Simulation summary

Formula; Space group; Case; Method; Volume [Å³/atom]; expt.
W₂Al₃ intermetallic; I4/mmm; -; LDA; 15.0; -
zinc-blende boron nitride; -; under biaxial strain of +1% in the (001) plane; BLYP; 6.2; unstrained BN (F-43m): volume 5.91 Å³/atom (diffraction)
rhombohedral aluminum carbide; -; external pressure of 12 GPa; r2SCAN; 10.7; Al4C3 (R-3m) at ambient pressure: volume 11.42 Å³/atom (diffraction)
rock-salt scandium monosulfide; Fm-3m; +0.75% axial strain in the [110] direction; r2SCAN; 17.7; unstrained ScS (Fm-3m): volume 17.23 Å³/atom (diffraction)
LaIn3; Pm-3m; -; PBEsol; 26.0; -
Ga₂AlNAs₂; I-4m2; under biaxial strain of +2% in the (001) plane; PBEsol; 18.7; -
HInO₂; Pmn2₁; -; PBE; 10.4; volume 9.80 Å³/atom (diffraction)
tungsten diboride; R-3m; -; PBEsol; 9.1; WB2 (P6/mmm): volume 8.03 Å³/atom (diffraction)
AlB2-type titanium diboride; P6/mmm; -; PBEsol; 8.4; volume 8.59 Å³/atom (diffraction)
indium aluminum nitride In₂AlN₃; P-3m1; -; PBEsol; 11.2; -
CuAl; Pm-3m; -; PET-OMAD-S (machine-learned potential); 12.9; CuAl (C2/m): volume 14.03 Å³/atom (diffraction)
rock-salt lead selenide; -; -; PET-OMat-S (machine-learned potential); 30.0; volume 28.67 Å³/atom (298 K, diffraction)